DFT results

LDA run on trigonal Ir2BiO6 (space group P-31m) (remark: not the ground state) finished: density of states within about 0.4 eV of the Fermi level = 0.669 states/eV per atom, spin polarisation near the Fermi level = -10.26 %, largest spin moment on one atom = 0.540 μB
HISS run on rhombohedral Ag6InGa8 (space group R-3), neutral antisite indium on the gallium sublattice (10-fold site), calculated in a cell of 30 atoms (remark: doubtful) finished: density of states within about 0.4 eV of the Fermi level = 0.224 states/eV per atom
PBEsol run on trigonal Al3N2As (space group P3m1), neutral missing nitrogen atom (site 1 of 4), calculated in a cell of 48 atoms finished: density of states within about 0.4 eV of the Fermi level = 0.183 states/eV per atom
BEEF-vdW run on tetragonal Ta2W2VC5 (space group I4/mmm), neutral missing tungsten atom, calculated in a cell of 50 atoms finished: density of states within about 0.4 eV of the Fermi level = 0.422 states/eV per atom, spin polarisation near the Fermi level = 3.07 %, net spin moment of the cell = 0.947 μB, largest spin moment on one atom = 0.756 μB
PBEsol run on Sr2Fe2OS2F2 (space group I4/mmm) finished: density of states within about 0.4 eV of the Fermi level = 0.494 states/eV per atom, spin polarisation near the Fermi level = -21.95 %, largest spin moment on one atom = 2.781 μB; vs lab value: ordered moment 3.3 μB (for Fe, give or take 0.1, taking the structure to be a non-collinear two-k one, at 12 to 20 K, by neutron diffraction, on a powder)
SG4 run on trigonal HfRhP (space group P31m), neutral antisite hafnium on the rhodium sublattice, calculated in a cell of 27 atoms finished: density of states within about 0.4 eV of the Fermi level = 0.470 states/eV per atom
r2SCAN+rVV10 run on Ag12AlGa5 (space group P-62m) finished: density of states within about 0.4 eV of the Fermi level = 0.294 states/eV per atom, energy of mixing from Ag2Al and Ag2Ga in the P-62m structure = -0.131 meV/atom
TM run on Cr2AlC MAX phase, substitutional palladium on the chromium site, substitution level 1/16 (remark: doubtful) finished: density of states within about 0.4 eV of the Fermi level = 0.709 states/eV per atom, spin polarisation near the Fermi level = 12.75 %, net spin moment of the cell = 10.03 μB, largest spin moment on one atom = 1.207 μB
PBEsol run on C15 NbCo2 (space group Fd-3m), substitutional antimony on the cobalt site, x_Sb = 25% finished: density of states within about 0.4 eV of the Fermi level = 1.290 states/eV per atom
PBEsol run on orthorhombic UAu2Al (space group Pnma), substitutional niobium on the uranium site, substitution level 1/8 (remark: not the ground state) finished: density of states within about 0.4 eV of the Fermi level = 1.686 states/eV per atom, spin polarisation near the Fermi level = 68.88 %, net spin moment of the cell = 16.55 μB, largest spin moment on one atom = 2.116 μB
LDA run on Ta4InC2P (space group P-6m2), Hf substituting for Ta (site 1 of 2), 1 in 16 finished: density of states within about 0.4 eV of the Fermi level = 0.370 states/eV per atom
PBEsol run on tetragonal Mg3Pd12Ga (space group P4/mmm), substitutional copper on the palladium site (site 4 of 5), substitution level 1/24 finished: density of states within about 0.4 eV of the Fermi level = 0.786 states/eV per atom
N12 run on triclinic W2NCl8 (space group P-1), substitutional bromine on the chlorine site (site 4 of 4), substitution level 1/24 finished: density of states within about 0.4 eV of the Fermi level = 0.647 states/eV per atom
r2SCAN run on tetragonal MgPt4PdSb (space group P4/mmm), neutral antisite antimony on the palladium sublattice, calculated in a cell of 28 atoms finished: density of states within about 0.4 eV of the Fermi level = 0.309 states/eV per atom
HSE06 run on trigonal HfV8Mo3 (space group P3m1), substitutional manganese on the vanadium site (site 4 of 4), substitution level 1/24 finished: density of states within about 0.4 eV of the Fermi level = 0.448 states/eV per atom
r2SCAN+SOC run on L12 Pt3In, substitutional tantalum on the indium site, substitution level 1/8 finished: density of states within about 0.4 eV of the Fermi level = 0.571 states/eV per atom
r2SCAN run on rock-salt TiC (space group Fm-3m), substitutional rhenium on the titanium site, x_Re = 12.5% finished: density of states within about 0.4 eV of the Fermi level = 0.329 states/eV per atom
N12 run on trigonal Sc3Cu4Sn2 (space group P31m), substitutional platinum on the copper site (9-fold site), substitution level 1/12 finished: density of states within about 0.4 eV of the Fermi level = 0.629 states/eV per atom
SOGGA run on monoclinic Mg2PdAu8 (space group C2/m) finished: density of states within about 0.4 eV of the Fermi level = 0.286 states/eV per atom
WC run on V4Pt5Pd (space group P4/mmm) finished: density of states within about 0.4 eV of the Fermi level = 0.834 states/eV per atom
r2SCAN run on B1 HfN, substitutional gallium on the hafnium site, substitution level 1/16 finished: density of states within about 0.4 eV of the Fermi level = 0.288 states/eV per atom
r2SCAN run on Mg4La5Ag (space group P4/mmm), neutral Mg-on-Ag antisite, 40-atom cell finished: density of states within about 0.4 eV of the Fermi level = 0.997 states/eV per atom
r2SCAN run on hexagonal AuInSn (space group P6_3mc), substitutional zinc on the gold site, substitution level 1/8 finished: density of states within about 0.4 eV of the Fermi level = 0.389 states/eV per atom
rVV10 run on rhombohedral HfZrVTe6 (space group R3) finished: density of states within about 0.4 eV of the Fermi level = 0.518 states/eV per atom, spin polarisation near the Fermi level = 52.80 %, largest spin moment on one atom = 1.698 μB
PBEsol+D3(BJ) run on monoclinic Ag2Zn3Al2 (space group C2/m), substitutional cadmium on the aluminum site, substitution level 1/8 finished: density of states within about 0.4 eV of the Fermi level = 0.323 states/eV per atom
PBEsol run on hexagonal BaAu3Ga2 (space group P6/mmm) (remark: doubtful: it relaxed to a cell whose proportions differ from the given one's by over 8%) finished: density of states within about 0.4 eV of the Fermi level = 0.463 states/eV per atom
PBEsol run on NbIr (space group P4/mmm), Sc substituting for Ir, 1 in 16 finished: density of states within about 0.4 eV of the Fermi level = 0.765 states/eV per atom
HSE12s run on tetragonal Sr2MgAl7 (space group P-4m2), substitutional germanium on the aluminum site (site 3 of 5), substitution level 1/28 finished: density of states within about 0.4 eV of the Fermi level = 0.213 states/eV per atom
GFN1-xTB (tight binding) run on WTiMo2S8 (space group P3m1), Cr substituting for Mo (site 1 of 2), 1 in 6 (remark: doubtful: it relaxed to a cell whose proportions differ from the given one's by over 8%) finished: density of states within about 0.4 eV of the Fermi level = 0.287 states/eV per atom
vdW-DF-C09 run on triclinic Hf3V2Se10 (space group P-1), substitutional bismuth on the selenium site (site 4 of 5), substitution level 1/20 finished: density of states within about 0.4 eV of the Fermi level = 0.462 states/eV per atom, spin polarisation near the Fermi level = 62.17 %, net spin moment of the cell = 5.941 μB, largest spin moment on one atom = 1.625 μB
HSE06 run on monoclinic LaPd4Zn8 (space group C2/m) finished: density of states within about 0.4 eV of the Fermi level = 0.391 states/eV per atom
PBEsol run on hexagonal Sc3PdGa5 (space group P-62m) finished: density of states within about 0.4 eV of the Fermi level = 0.296 states/eV per atom, shear modulus (Hill average) = 69.76 GPa, Young's modulus (Hill average) = 171.9 GPa, elastic constant C11 = 186.7 GPa, elastic constant C12 = 59.78 GPa, elastic constant C13 = 72.08 GPa